| compound | space group | system | functional | remark | result | experimental value |
|---|---|---|---|---|---|---|
| Na6Cl5Br | Cmmm | under biaxial strain of -1.5% in the (010) plane | PBE0@PBE | - | calculated Eg 6.90 eV | - |
| ScGa2AlO6 | Cm | at 2.5 GPa | PBE | - | average volume per atom 10.6 A^3/atom | - |
| Cd5ZnS3Se3 | P3m1 | -0.5% biaxial strain in the (0001) plane | r2SCAN | - | average volume per atom 26.0 A^3/atom | - |
| 4H-SiC | P6_3mc | uniaxial [0001] strain of -2.4% | GFN1-xTB (tight binding) | - | lowest zone-center optical phonon frequency (negative if imaginary) 165.1 1/cm | - |
| Mg2Na2CS | P4mm | under biaxial strain of -0.75% in the (001) plane | PBEsol | - | average volume per atom 17.8 A^3/atom | - |
| ZnPbS2 | R3m | - | rev-vdW-DF2 | - | average volume per atom 26.2 A^3/atom | - |
| Janus SnSSe | P3m1 | - | RPBE | - | calculated Eg 0.83 eV | SnSSe (alloy, P-3m1): band gap 1.59 eV (nanostructure, diffuse reflectance) |
| HfZrCrN3 | I4mm | - | AM05 | - | density of states within about 0.2 eV of the Fermi energy 0.338 states/eV per atom; spin polarization around the Fermi energy 3.70 %; maximum atom-resolved spin moment 2.685 Bohr magnetons | - |
| HfW2ZrSi4 | Pm | - | PBEsol | - | density of states within about 0.2 eV of the Fermi energy 0.622 states/eV per atom | - |
| Sn3KP3 | Pnma | - | PET-MAD-S 1.6 (machine-learned potential) | - | enthalpy of formation -0.27 eV per atom | - |
| In2SbF | P4/nmm | - | PBEsol | - | enthalpy of formation -0.77 eV per atom | - |
| Ni3Pt | Pm-3m | on the lattice of Ni3Fe | PET-OMat-S (machine-learned potential) | - | lowest zone-center optical phonon frequency (negative if imaginary) 184.3 1/cm | - |
| TiGeSi4N8 | F-43m | - | PBEsol | - | D_calc 4.552 g/cc; ⟨dNN⟩ 1.887 Å; length of lattice vector a 7.954 Å; mean Ti-site bond distance (CN = 4) 1.897 Å | - |
| Ni2Pd3PtSi3 | Amm2 | uniaxial [100] strain of +3% | PBEsol | - | longest Ni–X distance (X = first-shell neighbor) 2.367 Å; ⟨ε⊥⟩ -1.164 % | - |
| Ti2ZrPb3O9 | Pm | uniaxial [001] strain of -0.8% | PBEsol | - | average volume per atom 13.2 A^3/atom | - |
| SnGe | I-4m2 | +3.6% uniaxial strain along [110] | SCAN | - | density of states within about 0.2 eV of the Fermi energy 0.459 states/eV per atom; mean Fermi velocity ⟨vF⟩ 12.56 10⁵ m/s | - |
| NbTlSe2Te2 | P-6m2 | - | rev-vdW-DF2 | - | enthalpy of formation -0.10 eV per atom | - |
| ZrMnO3 | R-3 | uniaxial [1-100] strain of -1.6% | PBE | - | maximum atom-resolved spin moment 4.392 Bohr magnetons | - |
| Zn4CuCr3 | Im-3m | - | PBEsol | - | magnetic moment 0.00 μB per atom | - |
| Pb2SbBr | P3m1 | +1.5% biaxial strain in the (0001) plane, other dimensions held | PBE | - | mh* (harmonic average over directions) 1.363 m_e; strain-induced change in total energy 2.668 meV/atom; mean in-plane normal stress in the tension-positive convention 0.743 GPa | - |
| Sn3VS8 | P2/m | +1.5% [100] uniaxial strain, lateral dimensions fixed | LDA | - | magnetic moment 0.06 μB per atom | - |
| Hf2YKO6 | P4/mmm | - | PBE0 | - | calculated Eg 5.41 eV | - |
| InB2AlP4 | Amm2 | - | PET-MAD-S 1.6+D3(BJ) (machine-learned potential) | without LO-TO splitting | highest-frequency Γ mode without LO–TO splitting 681 1/cm | - |
| Ca2NI | R-3m | -3% uniaxial strain along [11-20] | CHGNet 0.3.0 (machine-learned potential) | - | average volume per atom 23.3 A^3/atom | - |
| Y4TiMn3O14 | R-3m | - | PBE+U | - | magnetic moment 0.41 μB per atom | - |
| Ga4C | R-3m | under biaxial strain of -1% in the (0001) plane | MACE-MPA-0 (machine-learned potential) | - | average volume per atom 19.2 A^3/atom | - |
| GeSb2SeTe3 | - | free-standing 2D crystal, biaxial strain ε∥ = +1% | HSE06@PBE | doubtful | valence band maximum below the vacuum level 4.81 eV | - |
| AgMo | P-6m2 | - | MACE-MPA-0 (machine-learned potential) | - | average volume per atom 16.5 A^3/atom | - |
| MnZnSi2O6 | C2/c | - | r2SCAN | - | maximum atom-resolved spin moment 4.580 Bohr magnetons | - |
| WPF | P-6m2 | - | LDA (VWN) | - | calculated Eg 0.00 eV | - |
| GaAl2AsSb2 | P3m1 | -1.5% biaxial strain in the (0001) plane | r2SCAN | - | strain-induced change in total energy 5.673 meV/atom; mean in-plane normal stress in the tension-positive convention -2.174 GPa | - |
| ordered Mg0.5Hg0.5Se | R3m | - | HSE06@PBE | - | calculated Eg 1.15 eV | - |